First-principles data

Compound  Symmetry  Case  Functional  Remark  Volume [A^3/atom]  experimental value
monoclinic CuLiRbAs  P2_1/m, No. 11  under biaxial strain of +2% in the (001) plane  HSE06  -  27  -
CrMn3  Pm-3m  -  r2SCAN  -  11  -
cubic La2CaO4  Fd-3m, No. 227  -  LDA  -  18  -
rock-salt tin antimonide  Fm-3m, No. 225  -  r2SCAN  -  29  volume = 28.79 Å³/atom (diffraction)
trigonal Be4Cd2Se3Te3  P3m1, No. 156  -  PET-OMAD-S (machine-learned potential)  -  23  -
AsS3F  Pc  -  PET-MAD-S 1.6+D3(BJ) (machine-learned potential)  -  24  -
trigonal HgZn7Se7Te  P3m1, No. 156  -  r2SCAN  -  24  -
cubic caesium hexafluoronickelate(IV)  Fm-3m, No. 225  -  PBEsol  -  19  -
rhombohedral carbon ditelluride  R-3c, No. 167  P = 1 GPa  r2SCAN+D3(BJ)  -  31  -
cubic Cu3CoMo4Nb4Ti4  P-43m, No. 215  -  MACE-MPA-0 (machine-learned potential)  -  15  -
tetragonal VZnCu2S4  I-42m, No. 121  -  PBEsol  doubtful: it relaxed to a cell whose proportions differ from the given one's by over 8%  18  -
tetragonal bismuth orthophosphate  I4_1/amd, No. 141  -  MACE-MPA-0 (machine-learned potential)  -  13  BiPO4 (P21/m): volume = 13.44 Å³/atom (diffraction)
α-quartz GeO2  P3121  -0.75% uniaxial strain along [1-100]  HSE06  -  14  unstrained GeO2 (P3221): volume = 13.53 Å³/atom (diffraction)
tetragonal Zn5NiTi2  I4/mmm, No. 139  under biaxial strain of +0.5% in the (110) plane  r2SCAN+rVV10  -  14  -
trigonal AlIn2N2As  P3m1, No. 156  under biaxial strain of +1% in the (0001) plane  r2SCAN  -  18  -
rhombohedral In5As2Sb3  R3m, No. 160  -  r2SCAN  -  33  -
Zr3GeO8  I-42m  -  N12  -  11  volume = 10.91 Å³/atom (diffraction)
BaTiH4  R-3m  -  HSE06  -  12  -
trigonal GdLaGeN2O2  P3m1, No. 156  -  PBEsol  -  17  -
Ni3N  P6322  -  HSE06  -  10  -
CaSiS3  Pm-3m  -  WC  -  19  -
PdIn  C2/m  -  HSE06  -  19  -
tetragonal Cd2Pd5Mg  I4/mmm, No. 139  -  PBEsol  -  16  -
cubic Ta2SnKO6  Fm-3m, No. 225  -  MS2  -  13  -
trigonal Pd2Ni3Co  P3m1, No. 156  -  MACE-MPA-0 (machine-learned potential)  -  13  -
tetragonal K2SiBr6  I4/m, No. 87  -  LDA  -  27  -
orthorhombic Cu3CdS3Se  Pmm2, No. 25  -  PET-OMAD-S (machine-learned potential)  -  19  -
cubic carbon diselenide  Pa-3, No. 205  P = 0.5 GPa  r2SCAN+rVV10  -  28  -
cubic TaZrK2C6  Fm-3m, No. 225  -  MACE-MPA-0 (machine-learned potential)  -  17  -
rhombohedral SnGeS2  R-3m, No. 166  -  mBEEF  -  22  -
trigonal Rh2SrBaO6  P3m1, No. 156  under biaxial strain of +3.6% in the (0001) plane  r2SCAN  -  15  -
trigonal Fe2SrO6  P-31m, No. 162  -  r2SCAN  not the ground state  12  -